Simulation summary

mBEEF predicts that RuFe2ZnC [P4/mmm] (+3.6% uniaxial strain along [001]) has a volume of 11.7 Å³ per atom. r2SCAN gives tetragonal UCoGa$_5$ [P4/mmm] ((001) in-plane biaxial strain of +1%) a lattice constant a of 4.244 Å, a lattice constant c of 6.583 Å, a density of 9.041 g/cm³, a mean distance to the nearest neighbour of 2.604 Å, a shortest distance from Co to its first shell of neighbours of 2.473 Å and a longest distance from Co to its first shell of neighbours of 2.473 Å. Experimentally, unstrained UCoGa5 (P4/mmm) has a = 4.236, c = 6.728 Å. Experimentally, unstrained UCoGa5 (HoGa5Co type, P4/mmm) has a density of 8.88 g/cm³ (single crystal, X-ray density, X-ray diffraction). AM05 gives hexagonal Co$_6$BGa$_2$ [P-62m] (magnetic moments reversed on every other (0001) plane) a density of states within about 0.2 eV of the Fermi level of 1.832 states/eV per atom and a largest spin moment on one atom of 0.000 μB. PBEsol gives tetragonal K$_2$HfClBr$_5$ [I4mm] (remark: doubtful) a hole mass (harmonic mean over directions) of 1.002 m_e.